orthorhombic CuSi2O5 (Cmc2_1, #36) by r²SCAN+rVV10 -> E_f -2.43 eV/atom
rhombohedral Co2Ir7Al10 intermetallic (R-3m, #166) by r²SCAN -> E_f -0.87 eV/atom
cubic Cs6PtI (cesium platinum iodide) (Fm-3m, #225) by r²SCAN -> E_f -0.41 eV/atom
LiCrV6O8 (C2/m) by r²SCAN+U -> E_f -2.18 eV/atom
VO2 (P4/nmm) by r²SCAN -> E_f -2.50 eV/atom [measured: V2O4 (α, P21/c): formation enthalpy = -341.1 kcal/mol, or -2.465 eV/atom (298 K)]
monoclinic NaCa2TiO4 (sodium calcium titanium oxide) (C2/c, #15) by r²SCAN -> E_f -2.90 eV/atom
marcasite-type RuSb2 by r²SCAN -> E_f -0.29 eV/atom [measured: formation enthalpy = -50.4 kJ/mol (give or take 0.016, by direct synthesis calorimetry)]
RbCuS (Pnma) by GGA-PBE -> E_f -0.76 eV/atom
PbNi3S2 (R-3m) by r²SCAN -> E_f -0.18 eV/atom
monoclinic La3Os2O10 (lanthanum osmium oxide) (C2/m, #12) by GGA-PBE -> E_f -2.32 eV/atom
tetragonal NaNdO2 (sodium neodymium oxide) (I4_1/amd, #141) by r²SCAN -> E_f -2.89 eV/atom
monoclinic Ca4Fe2O7 (calcium iron oxide) (C2/m, #12) by r²SCAN+U -> E_f -2.65 eV/atom
orthorhombic GdRe2SiC (Cmcm, #63) by r²SCAN -> E_f -0.52 eV/atom
orthorhombic La3BN4 (Pnma, #62) by r²SCANh -> E_f -1.57 eV/atom
Rb2MoBr6 (I4/mmm) by r²SCAN -> E_f -1.34 eV/atom
hexagonal K3OI (P6_3/mmc, #194) by GGA-PBE -> E_f -1.22 eV/atom